DFT results

We ran HSE06+D3(BJ) on a Sn dopant on a Te site in h-GaTe (1 in every 16 substituted) and found that its calculated widest band gap in the vicinity of the Fermi level is 0.550 eV and its calculated E_gap (HOMO-LUMO) is 0.550 eV. Experimentally, GaTe (P63/mmc) has a smallest direct gap of 1.45 eV (film, optical transmission).
We ran PBEsol+DMFT on a film, in (110) orientation, of HfTi2Se (thickness ≈ 10 Å, indices referred to the ordered cell, Mo substituted for the outermost Ti) and found that its largest persistent d-electron local moment in the paramagnet is 0.201 μB, its maximum equal-time d-shell moment is 1.828 μB and its quasiparticle mass enhancement 1/Z is 1.156.